Simulation summary

With DFT-PBEsol, we obtain for ZnIn2SnN4 (I-4) an atomic volume of 14 Å^3/atom.
Calculations on Ba2Ag2SeTeH2 (P4mm) with DFT (r2SCAN) (remark: without LO-TO splitting) yield a highest phonon wavenumber at q = 0 (without LO–TO splitting) of 811 cm-1.
Calculations on W3MoS5Se3 (P3m1) with HSE06+D3(BJ) yield a calculated bandgap energy of 0.9 eV.
Calculations on B2 MnPd (Pm-3m) with HISS (remark: not the ground state) yield a total magnetic moment per atom of 2.4 Bohr magnetons per atom.
Calculations on MgPt2 (P-62m) with rev-vdW-DF2 (remark: doubtful: it includes the strain energy of another functional's geometry) yield an E_f of -0.5 eV atom⁻¹.
Calculations on ZrS2 (C2/m) with r²SCAN+D3(BJ)-ATM yield a relative permittivity ε_r (electronic contribution, averaged over directions) of 9.205 and a zero-frequency electronic refractive index (directional average) of 3.034. Experiment gives ZrS2 (P-3m1) an electronic permittivity of 9.23 (in the basal plane, infrared reflectivity) and a refractive index of 3.14 (in the basal plane).
Calculations on Ba3V2O8 (R-3m) (-0.75% strain applied along the [1-100] axis) with DFT (r2SCAN) yield a calculated bandgap energy of 4.2 eV. Measurements on unstrained Ba3V2O8 (R-3m) find a band gap of 3.8 eV (powder, diffuse reflectance).
With DFT (r2SCAN), we obtain for InGa5P6 (P3m1) a lowest zone-center optical phonon frequency (negative if imaginary) of 45.22 cm-1, a mean κ_lat (T = 300 K) of 50.02 W m-1 K-1, a 300 K lattice thermal conductivity (LTC) transverse to the c axis of 58.51 W m-1 K-1 and a κ_l,avg (300 K, no isotope scattering) of 52.89 W m-1 K-1.
Calculations on La2W4SiGe3C2 (I4mm) with mBEEF yield a N(E) within ~0.4 eV of E_F of 0.425 states/eV per atom.
Calculations on LaNiSn (P6_3/mmc) with DFT-PBEsol yield an atomic volume of 23 Å^3/atom.
With SevenNet-l3i5 (machine-learned potential), we obtain for NbRuMo (P3m1) an E_f of -0.2 eV atom⁻¹.
With DFT (r2SCAN), we obtain for Hf3TaNb2Au2 (I4mm) a theoretical density of 14.15 g/cm³, an average nearest-neighbour interatomic distance of 2.877 angstrom, a unit-cell parameter a of 4.822 angstrom, a c-axis length of 13.09 angstrom, an average distance d_avg from Ta to the 14 nearest atoms of 3.094 angstrom and an average distance d_avg from Hf to the 14 nearest atoms of 3.112 angstrom.
With r²SCAN+D3(BJ), we obtain for Sc2PbS4 (R-3m) (remark: doubtful) a c-axis length of 43.17 angstrom.
With WC, we obtain for SnGe2C (Pmm2) an atomic volume of 19 Å^3/atom.
With r²SCAN+D3(BJ), we obtain for TaWS2Se2 (P3m1) an atomic volume of 20 Å^3/atom.
Calculations on Cs2SrZn2S4 (C2/m) with WC yield an E_f of -1.4 eV atom⁻¹.
With WC, we obtain for LiTaOsGe (F-43m) (on the lattice of LiTaOsSi) a calculated direct band gap of 1.675 eV.
Calculations on Sr3AsClBr2 (P4/mmm) with DFT (r2SCAN) yield a calculated bandgap energy of 1.9 eV.
Calculations on InAl3N3Sb (P3m1) with DFT (r2SCAN) yield an E_f of -0.6 eV atom⁻¹.
With DFT (LDA), we obtain for LaScAs (P4/nmm) an E_f of -1.1 eV atom⁻¹.
Calculations on D022 TaNi3 (I4/mmm) (ε_biax = -3.6% in the (001) plane) with r²SCAN+SOC yield an atomic volume of 12 Å^3/atom. Measurements on unstrained TaNi3 (I4/mmm) find a volume of 12.26 Å³/atom (diffraction).
Calculations on HfZr3V4Sn4 (Amm2) with SevenNet-0 (machine-learned potential) (remark: doubtful: it relaxed to a cell whose proportions differ from the given one's by over 8%) yield an atomic volume of 20 Å^3/atom.
Calculations on Hf2WSe4Te2 (P3m1) with hybrid DFT (HSE06) (remark: doubtful: it includes the strain energy of another functional's geometry) yield an E_f of -0.9 eV atom⁻¹.
With HISS+SOC, we obtain for AlInGa2As3Sb (Amm2) (ε_biax = +1.5% in the (001) plane) a calculated direct band gap of 0.569 eV, a strain energy of 4.014 meV per atom and a half-trace of the in-plane stress tensor (compression negative) of 1.652 GPa.
With hybrid DFT (HSE06), we obtain for IrPt4 (I4/m) (uniaxial [110] strain of +2%, laterally clamped) a calculated bandgap energy of 0.0 eV.
With OFR2, we obtain for Ti2InN MAX phase an atomic volume of 14 Å^3/atom.
With PET-OMAD-S (machine-learned potential), we obtain for CsBr (P6_3/mmc) (starting from the wurtzite structure) an atomic volume of 58 Å^3/atom.
With DFT-PBEsol, we obtain for NaHClBr (Cm) (ε_biax = +0.75% in the (100) plane) a strain energy of 0.073 meV per atom and a half-trace of the in-plane stress tensor (compression negative) of 0.069 GPa.
With HISS, we obtain for Sn3NO4F3 (R3) (at a pressure of 2.5 GPa) a lowest zone-center optical phonon frequency (negative if imaginary) of 52.23 cm-1.
With PET-OMAD-S (machine-learned potential), we obtain for HfPt2Cu (I4/mmm) a K_0 of 209 GPa.
Calculations on spinel Ge3N4 (at a pressure of 10 GPa) with r²SCAN+D3(BJ) (remark: without LO-TO splitting) yield a highest phonon wavenumber at q = 0 (without LO–TO splitting) of 915 cm-1. When Ge3N4 (Fd-3m) at ambient pressure is measured, the highest zone-centre phonon is 854 cm⁻¹ (polycrystal, Raman).
Calculations on ordered Sc0.75In0.25N (Pm-3m) (at a pressure of 6 GPa) with OFR2 yield an atomic volume of 11 Å^3/atom.